First-principles data

Within PBEsol, MnGa<sub>4</sub> (space group Im-3m) (pressurized to 8 GPa) is found to have a net magnetic moment μ of 0.0 μB per atom.

Eu<sub>2</sub>O<sub>2</sub>S (space group P-3m1) was studied in BEEF-vdW, where its net magnetic moment μ equals 2.4 μB per atom.

Within PBEsol, LaCo<sub>2</sub>Sn<sub>2</sub>B (space group P4/mmm) (remark: doubtful: it relaxed to a cell whose proportions differ from the given one's by over 8%) is found to have a net magnetic moment μ of 0.2 μB per atom.

Within HISS, W<sub>3</sub>TiC<sub>4</sub> (space group P-6m2) is found to have a net magnetic moment μ of 0.1 μB per atom.

Mn<sub>2</sub>InAl (space group P4/mmm) (using the Mn<sub>2</sub>InGa cell parameters) was studied in r²SCAN, where its net magnetic moment μ equals 1.7 μB per atom.

Within OFR2, Co<sub>3</sub>In<sub>2</sub>B<sub>2</sub> (space group Cmmm) is found to have a net magnetic moment μ of 0.1 μB per atom.

Within HSE06, Co<sub>3</sub>Al (space group I4/mmm) is found to have a net magnetic moment μ of 1.3 μB per atom.

Within HSE06, Ta<sub>3</sub>Ti<sub>2</sub>CN<sub>4</sub> (space group P-6m2) is found to have a net magnetic moment μ of 0.1 μB per atom.

Within vdW-DF-cx, Co<sub>3</sub>CdN (space group Pm-3m) is found to have a net magnetic moment μ of 0.6 μB per atom.

Within HSE06, B2 CoFe is found to have a net magnetic moment μ of 2.5 μB per atom. Experimentally, it has a saturation moment per atom of 2.4 μB (nearly complete atomic order).

Within r²SCAN, NaTlFe<sub>2</sub>Se<sub>4</sub> (space group C2) (remark: doubtful: it relaxed to a cell whose proportions differ from the given one's by over 8%) is found to have a net magnetic moment μ of 0.0 μB per atom.

Within rVV10, VPt<sub>2</sub>Se<sub>4</sub>Te<sub>2</sub> (space group C2/m) is found to have a net magnetic moment μ of 0.2 μB per atom.

Within B1WC, the barium lanthanum ruthenium oxide Ba₂LaRuO₆ (space group R-3) (ε_[0001] = +2%, uniaxial) (remark: not the ground state) is found to have a net magnetic moment μ of 0.3 μB per atom.

ScPtNi<sub>2</sub> (space group P4/mmm) (pressurized to 10 GPa) was studied in MS-B86bl, where its net magnetic moment μ equals 0.2 μB per atom.

CuCrO<sub>2</sub> (cuprous chromite) (space group Cmcm) (uniaxial strain ∥ [100]: +3%, transverse dimensions constant) was studied in optPBE-vdW, where its net magnetic moment μ equals 0.0 μB per atom.

Within HSE06, TiPd<sub>5</sub>Si<sub>4</sub> (space group P4/mmm) is found to have a net magnetic moment μ of 0.1 μB per atom.

FeMn<sub>4</sub> (space group I4/m) (pressurized to 12 GPa) was studied in optB86b-vdW, where its net magnetic moment μ equals 0.0 μB per atom.

Within LMBJ, ilmenite-type sodium manganese trichloride is found to have a net magnetic moment μ of 1.0 μB per atom.

Within HSE06, NaLaVO4 (space group P4/nmm) (-1.5% uniaxial strain along [001]) (remark: not the ground state) is found to have a net magnetic moment μ of 0.1 μB per atom.

RuCo<sub>2</sub>Ga (space group Fm-3m) was studied in HSE06, where its net magnetic moment μ equals 1.3 μB per atom.

Within r²SCAN, Mn<sub>2</sub>CoSn (space group F-43m) ((111) biaxial strain, ε = -2%) (remark: doubtful: a reported test of magnetic order or of stability may not show what is said of it) is found to have a net magnetic moment μ of 2.2 μB per atom. Experimentally, unstrained Mn2CoSn (F-43m) has a saturation moment per atom of 0.745 μB (polycrystal, 5 K, SQUID).

Ca<sub>2</sub>Co<sub>3</sub>Au (space group R-3m) was studied in HSE06, where its net magnetic moment μ equals 0.7 μB per atom.

Within r²SCAN, FeGa (space group P6/mmm) is found to have a net magnetic moment μ of 1.0 μB per atom.

Within HSE06, BaMnSb (space group P4/nmm) (remark: not the ground state) is found to have a net magnetic moment μ of 1.4 μB per atom.

Within AM05, Fe2CoPb (space group F-43m) is found to have a net magnetic moment μ of 1.4 μB per atom.

Within SCAN, Ni<sub>3</sub>Rh (space group Pm-3m) is found to have a net magnetic moment μ of 0.9 μB per atom.

Ag<sub>2</sub>RuBr<sub>6</sub> (space group R-3) was studied in TM, where its net magnetic moment μ equals 0.2 μB per atom.

Within LDA, KGdTe<sub>2</sub> (space group R-3m) (+1.6% [0001] uniaxial strain) is found to have a net magnetic moment μ of 1.8 μB per atom.

Ag<sub>3</sub>RhCu<sub>6</sub> (space group Pm) was studied in PBEsol, where its net magnetic moment μ equals 0.0 μB per atom.

Within r²SCAN, α-oxygen (O) (pressurized to 4.5 GPa) is found to have a net magnetic moment μ of 1.0 μB per atom.

WIrTiAl (space group F-43m) (using the NbIrTiAl cell parameters) was studied in OFR2, where its net magnetic moment μ equals 0.4 μB per atom.

LaNiO<sub>2</sub> (space group P4/mmm) ((001) biaxial strain, ε = -1.6%) was studied in LDA+U (remark: doubtful), where its net magnetic moment μ equals 0.2 μB per atom.